First-principles data

catangasite (Ca3Ga3TaSi2O14) (space group No. 150) | r2SCAN0 | calculated smallest direct gap 7.28 eV
Ca10Ge16B6O51 (space group Pba2) | optB88-vdW | calculated smallest direct gap 2.97 eV
wurtzite CdS (space group P63mc) | optB86b-vdW | calculated smallest direct gap 1.07 eV; vs experiment: band gap 2.53 eV (hexagonal)
chalcopyrite lithium indium telluride, on the r2SCAN+rVV10 structure | HISS | calculated smallest direct gap 2.62 eV; vs experiment: band gap 1.46 eV (chalcopyrite)
defect chalcopyrite mercury thiogallate (space group No. 82) | r2SCANh | calculated smallest direct gap 2.68 eV; vs experiment: smallest direct gap 2.84 eV (thiogallate, 300 K, optical)
demicheleite-(Br) (bismuth sulfide bromide), on the r2SCAN+rVV10 structure | QSGW | calculated smallest direct gap 3.41 eV; vs experiment: BiSBr (Pnma): smallest direct gap 2.03 eV (film, photothermal deflection spectroscopy)
CsInCl3 (space group No. 87), on the r2SCAN+rVV10 structure | G0W0 from r2SCAN, plus r2SCAN's shift by spin-orbit coupling | calculated smallest direct gap 3.68 eV; vs experiment: optical gap 3.0 eV (charge-ordered distorted double perovskite, 300 K, optical absorbance)
KInSe2 (space group No. 15), on the r2SCAN+rVV10 structure | B3LYP | calculated smallest direct gap 2.81 eV; vs experiment: KInSe2 (C2/c): band gap 2.71 eV (film, UV/visible spectroscopy)
zinc aluminate spinel | HSEsol | calculated smallest direct gap 6.07 eV
corundum-type Mg4Ta2O9 (space group P-3c1), on the r2SCAN structure | DD-RSH-CAM with spin-orbit coupling | calculated smallest direct gap 7.63 eV
δ-yttrium(III) sulfide, on the r2SCAN structure | DD-RSH-CAM with spin-orbit coupling | calculated smallest direct gap 2.79 eV; vs experiment: band gap 2.58 eV (monoclinic)
silicon pyrophosphate (SiP2O7) (space group No. 205) | HSE06+D3 | calculated smallest direct gap 8.11 eV